AgPaS3 [Cmcm] / r²SCAN / crystallographic density Dx 6.74 g/cm3 / energy relative to competing phases -18 meV/atom / crystal binding energy relative to isolated atoms 4.91 eV per atom
Li2CuW2O8 [P-1] / r²SCAN / crystallographic density Dx 6.85 g/cm3 / energy relative to competing phases -7 meV/atom / crystal binding energy relative to isolated atoms 5.66 eV per atom
Ag2Fe2Cr3O13 [C2] / r2SCAN+rVV10 / total magnetic moment per atom 0.00 μB/atom
Mg2GeTeBr4 [P3m1] / r2SCAN+rVV10 / calculated energy gap 0.97 eV
Al3CrO6 [R3] / GGA-PBE / compression modulus 225 GPa
In3Cr4F12 [R-3m] / r2SCAN+U / cell volume per atom 14.9 Å³ per atom
Li4Ni3Fe4O11 [Imm2] / r2SCAN+U / maximum local magnetic moment 3.92 μ_B / net magnetization 0.00 T / energy advantage of parallel spin alignment over the best alternative arrangement -164 meV per magnetic atom
Sc2Si2B [Cmcm] / r²SCAN / crystallographic density Dx 3.45 g/cm3 / energy relative to competing phases 130 meV/atom / crystal binding energy relative to isolated atoms 5.38 eV per atom / DOS at EF 0.46 per eV per atom
PdPb5Bi4 [I-4] / r²SCAN / crystallographic density Dx 10.55 g/cm3 / energy relative to competing phases 56 meV/atom / crystal binding energy relative to isolated atoms 2.75 eV per atom / DOS at EF 0.51 per eV per atom
GdScMg6 [Fm-3m] / r²SCAN / calculated energy gap 0.00 eV
CsCl-type CsI [Pm-3m] / G0W0 with spin-orbit coupling / calculated energy gap 6.09 eV; vs measured: band gap 6.2 eV
Pt2GeSiTe2 [P2_1] / r2SCAN+rVV10 / cell volume per atom 20.2 Å³ per atom
RaSrTi2O6 [Cmc2_1] / r²SCAN / crystallographic density Dx 6.19 g/cm3 / crystal binding energy relative to isolated atoms 6.29 eV per atom
KHgP [P-6m2] / r²SCAN / heat of formation -0.38 eV per atom
UB6 [Pm-3m] / GGA-PBE / heat of formation -0.29 eV per atom
Sr3Fe2O4Cl2 [I4/mmm] / r²SCAN / maximum local magnetic moment 3.34 μ_B / net magnetization 0.00 T / energy advantage of parallel spin alignment over the best alternative arrangement -184 meV per magnetic atom; vs measured: ordered moment 2.82 μB (for Fe)
YFe4Co8 [I4/mmm], transition: Curie / LDA linear response / θCW (linear response) 1530 K / magnon band width W_mag (linear-response method) 846 meV / Dsw (linear response) 471 meV Å²
NaCl-type LuN / derived from G0W0 with the Wannier-Mott model (from r2SCAN) / calculated absolute offset of the optical energy gap from 2.1 eV 1.32 eV
Lu7Ir5Te8 [Amm2] / r²SCAN / compression modulus 73 GPa
CoMn2O4 [I4_1/amd] / GGA-PBE / cell volume per atom 10.7 Å³ per atom
Ce4AuN4Br3 [Amm2] / r²SCAN / compression modulus 43 GPa
Mn2CrSbO6 [R3] / r2SCAN+rVV10 / crystallographic density Dx 5.66 g/cm3 / energy relative to competing phases 38 meV/atom / crystal binding energy relative to isolated atoms 5.07 eV per atom
TaNbCN [R3m] / r²SCAN / crystallographic density Dx 11.28 g/cm3 / crystal binding energy relative to isolated atoms 7.63 eV per atom / DOS at EF 0.27 per eV per atom
YbBr3 [R-3] / GGA-PBEsol / f → unoccupied band transition energy within Hubbard-I 7.8 eV
Mn4As2Te [R-3m] / HSE / heat of formation -0.55 eV per atom
O1-CoO2 [P-3m1] / r²SCAN / mass loss as O2 in the first decomposition step 8.8 %
B-type Sc2O3 [C2/m] / r²SCAN / heat of formation -3.79 eV per atom; vs measured: Sc2O3 (cubic, Ia-3): formation enthalpy -1908 kJ/mol (298 K)
W2Mn3B5 [Cmcm] / r²SCAN / total magnetic moment per atom 0.00 μB/atom
Hf3Ir2Pt7 [P4/mmm] / r²SCAN / crystallographic density Dx 19.93 g/cm3 / energy relative to competing phases 14 meV/atom / crystal binding energy relative to isolated atoms 7.16 eV per atom / DOS at EF 0.53 per eV per atom
LiLuCl2 [P6_3/mmc], NM calculation / r²SCAN / compression modulus 43 GPa
BiCmBr6 [R3] / r2SCAN+rVV10 / heat of formation -1.41 eV per atom
Rb2CuInBr6 [R3] / r2SCAN+rVV10 / calculated energy gap 0.97 eV